Calculated properties

Q: What does BLYP give for orthorhombic MgGeCS (space group Pmm2) (remark: doubtful)?
A: The electron band mass is 0.43 m_0.

Task: estimate the PBE+D3(BJ) result for β-silicon nitride (remark: doubtful: it includes the strain energy of another functional's geometry).
Answer: formation energy -1.1 eV/atom
As measured, it has a formation enthalpy of -828 kJ/mol (powder, 298.15 K, fluorine combustion calorimetry).

Q: What does r²SCAN give for tetragonal Nb₅CN₄ (space group I4/m) (remark: doubtful: it includes the strain energy of another functional's geometry)?
A: The formation energy is -1.1 eV/atom.

Q: What does r²SCAN give for a slab cut parallel to the (101̄0) plane of NaHg₂ (about 14 Å thick, with In for the outermost Hg)?
A: The work function φ is 4.0 eV.